PBEsol+U predicts that CmO2 (Fm-3m) has a maximum site-projected spin moment of 6.516 μB. AM05 predicts that thallium cobalt trichloride (P6_3/mmc) (spins 90° spiral) has a total magnetic moment per atom of 0.00 Bohr magnetons per atom. hybrid DFT (HSE06) predicts that Sc3GaAl4N8 (Cm) (-2% biaxial strain in the (010) plane) has a longest center-to-vertex distance in the Ga coordination polyhedron of 2.009 angstrom and a lattice strain Δd/d0 of the (010) planes of 1.773 %. WC predicts that MnFe4Pt4Ni (P4mm) has a total magnetic moment per atom of 1.68 Bohr magnetons per atom. PBEsol+DMFT gives MnIrCuZn (F-43m) (remark: not the ground state) a largest long-lived d-shell local moment in the paramagnetic state of 3.500 μB and a largest equal-time local magnetic moment of any d shell of 3.660 μB. DFT (r2SCAN) gives FeCo3Pt (P21/m) a DOS within ~0.2 eV of EF of 0.730 states/eV per atom, a spin polarization ratio near the Fermi energy of -57.53 % and a maximum site-projected spin moment of 2.971 μB. DFT (r2SCAN) gives HgN4H8Cl2 (C2/m) an enthalpy of formation of -0.30 eV/atom. DFT (r2SCAN) predicts that TaNb6WC4 (P3m1) (+0.5% biaxial strain in the (0001) plane) has a lattice strain Δd/d0 of the (0001) planes of -0.292 %. DFT (r2SCAN) gives Cu2HgSiSTe3 (Cm) a wavenumber of the lowest-lying optical phonon at the Brillouin zone centre (negative if imaginary) of 26.32 1/cm. DFT-PBEsol gives AuAgPd2In2 (P3m1) a DOS within ~0.2 eV of EF of 0.383 states/eV per atom. vdW-DF2 gives Mg2GaSbN4 (Pmn2_1) an average electron effective mass of 0.18 m_e. PET-OMAD-S (machine-learned potential) gives Ti2InSi (P4/mmm) (on the lattice of Ti2InGa) a compression modulus of 102 GPa. rVV10 gives C5H6N2O4 (P-1) (at 6 GPa) (remark: doubtful) a direction-averaged hole mass mh (harmonic mean) of 4.360 m_e. DFT-PBEsol predicts that HfMnCoSn (F-43m) (remark: without LO-TO splitting) has a highest optical phonon frequency at Γ of 249 1/cm. HSE06+D3 gives HI3 (P2_1/m) (at 6 GPa) a volume per atom of 27.2 Å³/atom. RPA@r²SCAN gives Ti2GaC (R3m) an enthalpy of formation of -0.76 eV/atom. DFT (r2SCAN) gives Na3OsS4 (I4/mmm) an enthalpy of formation of -0.56 eV/atom. PBEsol+D3(BJ) predicts that CdClI (C2/m) has an average electron effective mass of 0.25 m_e. DFT-PBEsol predicts that Fe2Pd3Au (P4/mmm) (spins ferromagnetic) has a volume per atom of 14.0 Å³/atom. Measurements on C6H4Br2O2Se (Pc) at ambient pressure find a volume of 13.96 Å³/atom (120 K, diffraction). CHGNet 0.3.0+D3(BJ) (machine-learned potential) predicts that C6H4Br2O2Se (Pc) (at 1 GPa) has a volume per atom of 12.5 Å³/atom. DFT (r2SCAN) gives Ru3PtNiAl5 (P4mm) (+1.5% shear strain between [001] and [100]) an average nearest-neighbor distance ⟨dNN⟩ of 2.541 angstrom, a shortest Pt–X distance (X in the first shell) of 2.646 angstrom and a longest center-to-vertex distance in the Pt coordination polyhedron of 3.004 angstrom. hybrid DFT (HSE06) gives TaP (Fm-3m) a DOS within ~0.2 eV of EF of 0.605 states/eV per atom and an average band velocity magnitude at EF of 7.733 10⁵ m/s. DFT (r2SCAN) predicts that NaRhF6 (R-3) (+1% biaxial strain in the (0001) plane) has a total magnetic moment per atom of 0.25 Bohr magnetons per atom. HSE06+BSE predicts that SrMg2O3 (Immm) (on the lattice of BaMg2O3) has a n_BSE(589 nm) of 1.968. DFT-PBEsol gives sulvanite-type copper tantalum sulfide (P-43m) an average electron effective mass of 1.23 m_e. DFT-PBEsol gives MgIn2SnN4 (I-42m) (on the lattice of MgIn2GeN4) a calculated band gap Eg of 0.58 eV. DFT-PBEsol gives Cd5ZnS3Se3 (P3m1) an enthalpy of formation of -0.58 eV/atom. MACE-MPA-0 (machine-learned potential) predicts that Ge4Sn2STe5 (P3m1) has a wavenumber of the lowest-lying optical phonon at the Brillouin zone centre (negative if imaginary) of 22.37 1/cm. DFT-PBEsol predicts that 3R-InAgO2 (+3.38% shear strain between [1-100] and [11-20]) (remark: doubtful: the gap is so narrow that the bands may be inverted) has a direction-averaged hole mass mh (harmonic mean) of 0.767 m_e. DFT-PBEsol predicts that Zn3SeTe2 (C2/c) has a volume per atom of 21.5 Å³/atom. HSE03 gives Co2Ag3Cu3 (Amm2) a calculated band gap Eg of 0.00 eV. BEEF-vdW predicts that Pt3Ni5 (I-4m2) has an enthalpy of formation of -0.07 eV/atom.